Simulation summary

CoFe3MnNi3 [Imm2, orthorhombic] by MACE-MPA-0 (machine-learned potential) → E_form 0.0 eV per atom
B2Ba2MgO6 [R-3m, rhombohedral] by SOGGA → E_form -2.8 eV per atom
Ag5Al4 [P-1, triclinic], under uniaxial strain of -0.75% in the [001] direction by AM05 → DOS near E_F (about ±0.2 eV) 0.206 states/eV per atom
C6N6O3 [P2_1, monoclinic], +2.25% biaxial strain in (001), no Poisson relaxation by r²SCAN+D3(BJ) (remark: doubtful) → directionally averaged hole effective mass (harmonic mean) 6.609 mₑ
Ca2CdO3 [P-3m1, trigonal], using the Ca2MgO3 cell parameters by DFT (PBEsol) → CBM effective mass 0.41 mₑ
CdPtRhSc [F-43m, cubic] by r2SCAN meta-GGA → mass per unit volume 11.33 g/cm³, average nearest-neighbor distance ⟨d_NN⟩ 2.788 Å, lattice constant a 6.439 Å, mean bond length between the Cd site and its 8 nearest neighbours 2.788 Å
carbon (C) [I4/mmm, tetragonal] by optB88-vdW → calculated band-gap energy 0.0 eV; vs experiment: C (diamond, Fd-3m): band gap 5.5 eV (bulk)
VAu4 [C2/m], +3% biaxial strain in the (100) plane, other dimensions held by HSE06 hybrid DFT → DOS near E_F (about ±0.4 eV) 0.252 states/eV per atom, highest spin moment of any atom 2.629 μ_B, energy relative to the unstrained structure 24.95 meV atom⁻¹, direction-averaged in-plane stress σ_ip (positive for tension) 7.061 GPa; vs experiment: unstrained VAu4 (I4/m): ordered moment 1 μB (for V, pulsed-field magnetization)
NZr6 [P-31m, trigonal] by SevenNet-0 (machine-learned potential) → atomic volume 21 Å³ per atom
Au2CaSn2Y [P-3m1, trigonal] by DFT (PBEsol) → softest optical mode frequency at q = 0 (negative if unstable) -67.22 cm-1
Au6CoPd [I4/mmm, tetragonal] by WC → DOS near E_F (about ±0.2 eV) 0.792 states/eV per atom, spin polarization ratio near the Fermi energy -59.72 %, highest spin moment of any atom 1.889 μ_B
InSb4Te7 [P-3m1, trigonal] by optPBE-vdW → atomic volume 34 Å³ per atom